Simulation summary

When CsLiMgS2 in I-4m2, no. 119 is calculated with DFT-HSE06, the volume is 25.0 Å³ per atom. When Sb2S2Se in R-3m is calculated with HSE06+D3 (remark: without LO-TO splitting), the top optical phonon is 294 cm⁻¹. We ran DFT-r2SCAN on Hf2ZnN in R-3m, no. 166 (-2.4% isotropic strain within the (0001) plane) (remark: without LO-TO splitting) and found that its top optical phonon is 552 cm⁻¹. When MgAgCu2 in P4/mmm is calculated with DFT-r2SCAN, the density of states within about 0.2 eV of the Fermi level is 0.292 states/eV per atom, the mean Fermi velocity is 11.15 10⁵ m/s, the Drude plasma energy (mean over directions) is 8.825 eV, the Drude plasma energy (in the basal plane) is 8.927 eV, the Drude plasma energy (along c) is 8.618 eV and the resistivity times mean free path, ρλ (mean over directions) is 7.808 10⁻¹⁶ Ω m². We ran PET-OMat-S (machine-learned potential) on rock-salt magnesium selenide and found that its energy of formation is -1.23 eV per atom. Experimentally, it has a formation enthalpy of -293 kJ/mol, or -1.52 eV/atom (powder, tabulated experimental enthalpy). When Nb2FeMn in Fm-3m, no. 225 is calculated with RPA@PBEsol (remark: doubtful: it includes the strain energy of another functional's geometry), the energy of formation is -0.06 eV per atom. We ran AM05 on NbCr2C2 in R-3m, no. 166 (uniaxially strained by +1.5% along [1-100]) and found that its density of states within about 0.2 eV of the Fermi level is 0.935 states/eV per atom, its energy relative to the unstrained cell is 2.673 meV/atom and its uniaxial stress, positive in tension is 5.412 GPa. We ran HSE12s on YIn2Al in P4/mmm, no. 123 (remark: without LO-TO splitting) and found that its top optical phonon is 229 cm⁻¹. We ran vdW-DF2 on antiperovskite Sr3SnO in Pm-3m, no. 221 and found that its highest zone-centre vibration of the computed cell is 304.8 cm⁻¹. When Hf2Zr2CN3 in P3m1, no. 156 is calculated with DFT-PBEsol, the resistivity at 300 K is 19.1 μΩ cm. We ran DFT-PBEsol on ordered Hg0.5Mg0.5Se in P3m1, no. 156 (remark: doubtful: the gap is so narrow that the bands may be crossed or inverted) and found that its theoretical smallest direct gap is 0.114 eV. We ran DFT-r2SCAN on rubidium hafnium chloride in P-3m1, no. 164 (remark: doubtful) and found that its hole mass (harmonic mean over directions) is 1.770 m_e. When HfV4W in F-43m, no. 216 (using the TiV4W cell parameters) is calculated with DFT-PBEsol (remark: without LO-TO splitting), the top optical phonon is 397 cm⁻¹. We ran DFT-HSE06 on In8SnPb in C2/m, no. 12 and found that its volume is 27.3 Å³ per atom. When HfTi2AlB in P4/mmm, no. 123 is calculated with DFT (LDA), the density of states within about 0.2 eV of the Fermi level is 0.605 states/eV per atom. We ran r²SCAN+rVV10 on Ti5Mo in Cmmm, no. 65 (using the V5Mo cell parameters) and found that its density of states within about 0.2 eV of the Fermi level is 1.301 states/eV per atom. When Ti2ZnGe3 in Amm2, no. 38 (-2% isotropic strain within the (100) plane) is calculated with r²SCAN+SOC, the density of states within about 0.2 eV of the Fermi level is 0.464 states/eV per atom, the energy relative to the unstrained cell is 8.341 meV/atom and the mean in-plane stress, positive in tension is -4.441 GPa. We ran r²SCAN+rVV10 on Cs2PoCl6 in Fm-3m, no. 225 (remark: doubtful: it includes the strain energy of another functional's geometry) and found that its energy of formation is -1.68 eV per atom. When tetragonal STO in I4/mcm, no. 140 is calculated with DFT-PBEsol, the theoretical band gap is 1.97 eV. When it is measured, the band gap is 3.2 eV (single crystal, 4.2 K, spectroscopic ellipsometry). When InGaS3 in P21/m, no. 11 (using the InGaSe3 cell parameters) is calculated with HSE06+D3(BJ), the theoretical smallest direct gap is 1.826 eV. Measurements on unstrained InGaS3 (P61) find a band gap of 2.73 eV (imaging spectroscopic ellipsometry). When BaCu2In in R-3m, no. 166 is calculated with HSEsol+SOC, the theoretical band gap is 0.00 eV. When Ti4IrAu in P4/mmm, no. 123 is calculated with DFT-PBEsol, the volume is 15.8 Å³ per atom. When wolframite-type gallium tantalate in P2/c, no. 13 is calculated with DFT-PBEsol, the bulk modulus is 212 GPa. When CdAl2S4 in P-42m is calculated with PET-OMat-S (machine-learned potential), the energy of formation is -0.96 eV per atom.